| formula | space group | experiment | functional | incompressibility [GPa] |
|---|---|---|---|---|
| alpha-GeTe | No. 160 | bulk modulus = 36.7 GPa (resonant ultrasound spectroscopy at room temperature) | r2SCAN | 32 |